At the PBE level, the Co-Ni-Sn compound CoNiSn8 [#21] (remark: without LO-TO splitting) shows a highest optical phonon frequency at Γ of 185 cm^-1.

At the PBEsol+D3(BJ) level, w-aluminum nitride (-1.6% biaxial strain in the (0001) plane) (remark: without LO-TO splitting) shows a highest optical phonon frequency at Γ of 744 cm^-1. Experiment gives AlN (F-43m) a highest zone-centre phonon of 646 cm⁻¹ (film, infrared spectroscopic ellipsometry).

According to revPBE, AlIn2SbAs2 [#156] (+1.6% biaxial strain in the (0001) plane) (remark: without LO-TO splitting) has a highest optical phonon frequency at Γ of 329 cm^-1.

At the LDA level, PbSn [R-3m] (remark: without LO-TO splitting) shows a highest optical phonon frequency at Γ of 95 cm^-1.

According to PBE+D3(BJ), β-gallium(II) selenide [#194] (-0.75% biaxial strain in the (0001) plane) (remark: without LO-TO splitting) has a highest optical phonon frequency at Γ of 313 cm^-1. Measurements on unstrained GaSe (hexagonal layered (beta), P63/mmc) find a highest zone-centre phonon of 306.4 cm⁻¹ (single crystal, Raman scattering).

According to PET-OMat-S (machine-learned potential), the magnesium silver selenide Mg3Ag2Se4 [#215] (remark: without LO-TO splitting) has a highest optical phonon frequency at Γ of 268 cm^-1.

According to PET-OMat-S (machine-learned potential), the palladium nickel platinum silicide Pd2Ni2PtSi3 [#6] (remark: without LO-TO splitting) has a highest optical phonon frequency at Γ of 390 cm^-1.

According to PBEsol, the magnesium zinc oxide MgZnO2 [#26] (+2% uniaxial strain along [100]) (remark: without LO-TO splitting) has a highest optical phonon frequency at Γ of 544 cm^-1.

At the PBE level, Al2PSb [#160] (-1% biaxial strain in the (0001) plane) (remark: without LO-TO splitting) shows a highest optical phonon frequency at Γ of 412 cm^-1.

At the PET-OMAD-S (machine-learned potential) level, CsBaClI2 [Pmmm] (remark: without LO-TO splitting) shows a highest optical phonon frequency at Γ of 232 cm^-1.

According to RPBE, B1 indium(III) nitride (-0.75% biaxial strain in the (001) plane) (remark: without LO-TO splitting) has a highest optical phonon frequency at Γ of 268 cm^-1. Experiment gives InN (F-43m) a highest zone-centre phonon of 457 cm⁻¹ (film, Raman scattering).

According to SevenNet-0 (machine-learned potential), BaCdMgTeO6 [F-43m] (remark: without LO-TO splitting) has a highest optical phonon frequency at Γ of 739 cm^-1.

According to SevenNet-0 (machine-learned potential), In3AlO6 [R3] (remark: without LO-TO splitting) has a highest optical phonon frequency at Γ of 597 cm^-1.

According to PET-MAD-S 1.6 (machine-learned potential), zinc telluride [#216] (remark: without LO-TO splitting) has a highest optical phonon frequency at Γ of 179 cm^-1. Experiment gives ZnTe (F-43m) a highest zone-centre phonon of 177 cm⁻¹ (zinc blende, single crystal, 300 K, off-resonance Raman).

According to LDA, ZnTiIr2 [Fm-3m] (-2.4% biaxial strain in the (111) plane) (remark: without LO-TO splitting) has a highest optical phonon frequency at Γ of 278 cm^-1.

At the PBEsol level, LiHS [Pmc21] (remark: without LO-TO splitting) shows a highest optical phonon frequency at Γ of 2570 cm^-1.